Computed values

We ran r²SCAN on rock-salt MgSe (+3% uniaxial strain parallel to [110]) and found that its hole mass (harmonic mean over directions) is 0.392 m_e, its energy relative to the unstrained cell is 6.037 meV/atom and its uniaxial stress, positive in tension is 3.162 GPa.
We ran MS2 on rhombohedral lithium scandium sulfide (LiScS₂) in #166 (at 2 GPa) and found that its hole mass (harmonic mean over directions) is 0.621 m_e.
We ran DFT-LDA on tetragonal Li₂ClF in #123 (remark: doubtful) and found that its hole mass (harmonic mean over directions) is 0.855 m_e.
We ran DFT-LDA on tetragonal AlB₂N₂P in #119 ((001) in-plane biaxial strain of +1.2%) and found that its hole mass (harmonic mean over directions) is 0.393 m_e, its energy relative to the unstrained cell is 3.393 meV/atom and its mean in-plane stress, positive in tension is 4.913 GPa.
When CdCSe3 in R-3c is calculated with GGA-PBEsol (remark: doubtful: the gap is so narrow that the bands may be inverted), the hole mass (harmonic mean over directions) is 0.722 m_e.
When trigonal GaBPSb in #156 ((0001) in-plane biaxial strain of +2%) is calculated with PBEsol+D3(BJ), the hole mass (harmonic mean over directions) is 0.226 m_e.
When defect chalcopyrite ZnGa₂Se₄ is calculated with GGA-PBEsol, the hole mass (harmonic mean over directions) is 0.264 m_e, the shear modulus (Hill average) is 26.30 GPa, the Young's modulus (Hill average) is 65.50 GPa, the elastic constant C11 is 63.50 GPa and the elastic constant C12 is 30.03 GPa.
We ran GGA-PBEsol on tetragonal ordered Sc₀.₇₅Al₀.₂₅N in #139 ((001) in-plane biaxial strain of +1%) (remark: doubtful: the gap is so narrow that the bands may be inverted) and found that its hole mass (harmonic mean over directions) is 0.334 m_e.
We ran TASK on rhombohedral Ca₂PI in #166 and found that its hole mass (harmonic mean over directions) is 0.861 m_e.
When antifluorite Na₂Se is calculated with GGA-PBEsol (remark: doubtful), the hole mass (harmonic mean over directions) is 0.728 m_e.
When zinc-blende ZnS in F-43m is calculated with PBE+D3, the hole mass (harmonic mean over directions) is 0.380 m_e. As measured, it has a hole mass of 0.59 m_e (zincblende, 300 K).
When trigonal GaBNP in #156 is calculated with r²SCAN, the hole mass (harmonic mean over directions) is 0.383 m_e.
When trigonal Ba-Mg-Bi compound BaMg₂Bi₂ in #164 is calculated with DFT-LDA, the hole mass (harmonic mean over directions) is 0.111 m_e.
When stishovite (SiO2) in P42/mnm (at 16 GPa) is calculated with DFT-LDA, the hole mass (harmonic mean over directions) is 1.161 m_e, the shear modulus (Hill average) is 233.3 GPa, the Young's modulus (Hill average) is 582.7 GPa, the elastic constant C11 is 526.8 GPa and the elastic constant C12 is 338.5 GPa. Experiment gives SiO2 (P42/mnm) at ambient pressure a C11 of 455 GPa (single crystal, Brillouin scattering) and a C12 of 199 GPa (single crystal, Brillouin scattering). Experiment gives SiO2 (stishovite (rutile structure), P42/mnm) at ambient pressure a shear modulus of 220 GPa (298 K, isotropic average). Experiment gives SiO2 (stishovite, P42/mnm) a Young's modulus of 536.16 GPa (298 K, isotropic aggregate average from single-crystal elastic constants).
When zincite (ZnO) is calculated with GGA-PBEsol, the hole mass (harmonic mean over directions) is 0.409 m_e. As measured, it has a hole mass of 0.59 m_e (overall value).
When tetragonal ordered Mg₀.₅Hg₀.₅S in #115 is calculated with GGA-PBE, the hole mass (harmonic mean over directions) is 0.351 m_e.
When trigonal scandium aluminum nitride (ScAl₂N₃) in #156 (at the lattice parameters of GaAl₂N₃) is calculated with GGA-PBE, the hole mass (harmonic mean over directions) is 1.742 m_e.
We ran GGA-PBEsol on trigonal CdSb₂O₆ in #162 (at the lattice parameters of PbSb₂O₆) (remark: doubtful) and found that its hole mass (harmonic mean over directions) is 5.560 m_e.
We ran optB86b-vdW on BeCdSSe in P3m1 (-2.25% biaxial strain in the (0001) plane) and found that its hole mass (harmonic mean over directions) is 0.303 m_e, its energy relative to the unstrained cell is 7.601 meV/atom and its mean in-plane stress, positive in tension is -2.513 GPa.
We ran GGA-PBE on cubic ordered Cs₀.₂₅Li₀.₇₅F in #221 (remark: doubtful) and found that its hole mass (harmonic mean over directions) is 0.961 m_e.
When zinc-blende SiC is calculated with revPBE+D3(BJ), the hole mass (harmonic mean over directions) is 0.502 m_e. In the lab, it shows a hole mass of 0.45 m_e (3C).
When zinc-blende CdTe is calculated with WC, the hole mass (harmonic mean over directions) is 0.132 m_e. When it is measured, the hole mass is 0.63 m_e.
When B1 CsF (at 1 GPa) is calculated with GGA-PBE, the hole mass (harmonic mean over directions) is 1.991 m_e, the shear modulus (Hill average) is 10.39 GPa, the Young's modulus (Hill average) is 27.51 GPa, the elastic constant C11 is 48.06 GPa and the elastic constant C12 is 14.94 GPa. Experiment gives CsF (NaCl structure, Fm-3m) at ambient pressure a shear modulus of 9.61 GPa (polycrystal, 298 K, Voigt-Reuss-Hill average of single-crystal constants, from single-crystal elastic constants), a Young's modulus of 25.41 GPa (polycrystal, 298 K, Voigt-Reuss-Hill average of single-crystal constants, from single-crystal elastic constants) and a C11 of 44.06 GPa (single crystal, 298 K, adiabatic, ultrasonic). Experiment gives CsF (rocksalt, Fm-3m) at ambient pressure a C12 of 15.4 GPa.
When trigonal InYNAs in #156 is calculated with r²SCAN, the hole mass (harmonic mean over directions) is 0.235 m_e.